| formula | space group | case | measured | method | remark | calculated band gap [eV] |
|---|---|---|---|---|---|---|
| As₃Fe₂Na₃Rh | Pmmn, orthorhombic | - | - | r²SCAN | - | 0.00 |
| AlO₄W | Immm, orthorhombic | - | - | r²SCAN | - | 1.36 |
| α-NF3 | Pnma | - | - | HSE06 | - | 9.11 |
| Ga2OF4 | P21/c | - | - | HSE06 | - | 5.04 |
| Co₅Hf₄MgSb₅TeTi | P3m1, trigonal | - | - | r²SCAN | - | 0.53 |
| Al₄Cr | Im3̄m, cubic | - | - | PBEsol | - | 0.13 |
| BNTi₂ | Cmcm, orthorhombic | - | - | r²SCAN | - | 0.00 |
| S₂SbTl | C2/c, monoclinic | - | S2SbTl (P-1): band gap = 1.67 eV (direct) | HSE06 | - | 1.56 |
| Zr2NbC3 | P63/mmc | - | - | r²SCAN | - | 0.00 |
| fergusonite YNbO4 | C2/c | - | band gap = 4.55 eV (monoclinic fergusonite, powder, UV-vis diffuse reflectance) | HSEsol | - | 5.17 |
| Rb2SnTe4 | C2/m | - | - | DD-RSH-CAM with spin-orbit coupling | - | 1.62 |
| Ba3V2S8 | R-3m | - | - | HSEsol | - | 2.09 |
| Cd₂Mg₈S₉Se | P3m1, trigonal | - | - | HSE06 | - | 2.46 |
| ScSiTe3 | R-3 | - | - | HSE06 | - | 1.32 |
| LiO | C2/m, monoclinic | - | LiO (P63/mmc): optical gap = 3.0 eV (powder, 295 K, UV/Vis diffuse reflectance) | HSE06 | - | 1.12 |
| Ba₂O₈Ti₃ | C2/m, monoclinic | - | - | HSE06 | - | 4.32 |
| InMg₆NaS₈ | Fm3̄m, cubic | - | - | HSE06 | - | 3.18 |
| Ga₄Se₅Zn | P3m1, trigonal | - | - | HSE06+D3 | - | 1.46 |
| Dy2Al2TeSe5 | Amm2 | - | - | HSE06 | 4f levels left out | 1.07 |
| NbO₄Ti | I4₁md, tetragonal | - | - | r²SCAN | - | 0.00 |
| Ba₂BiLi | Fm3̄m, cubic | - | - | HSE06 | - | 0.00 |
| B₂C₄ClF₂₇OSSi | P1, triclinic | - | - | HSE06 | - | 6.19 |
| Cu₂LiS₄Ta | P4̄2m, tetragonal | - | - | HSE06 | - | 2.89 |
| AgBaP₃ | P2₁2₁2₁, orthorhombic | - | - | HSE06 | - | 1.50 |
| CuHfKSe₂Te | Cmcm, orthorhombic | - | - | HSE06 | - | 0.53 |
| Cu2CdGeO4 | Pmn21 | - | - | HSE06 | - | 0.69 |
| CuIn₃Se₅ | P1, triclinic | - | CuIn3Se5 (ordered vacancy compound): band gap = 1.21 eV | HSE06 | - | 1.19 |
| CsHf₂O₁₂V₃ | R3̄c, rhombohedral | - | - | r2SCAN+U | - | 3.43 |
| Ba₂O₆TeZn | R3̄m, rhombohedral | - | band gap = 3.52 eV (12-layer polytype, powder, UV-visible absorption) | HSE06 | - | 3.93 |
| Al₈BeO₁₆Zn₃ | P6₃mc, hexagonal | - | - | an optimally tuned hybrid with spin-orbit coupling | - | 7.83 |
| wurtzite GeSi | P63mc | start: r²SCAN | Si0.5Ge0.5 (alloy, amorphous): optical gap = 1.45 eV (film, hydrogenated a-Si,Ge:H, about 50 at.% Ge, glow discharge, Tauc plot) | GW (G₀W₀@r2SCAN) | - | 1.11 |
| As₅Cd₂GaSSi₂Zn | P1, triclinic | - | - | HSEsol | - | 1.95 |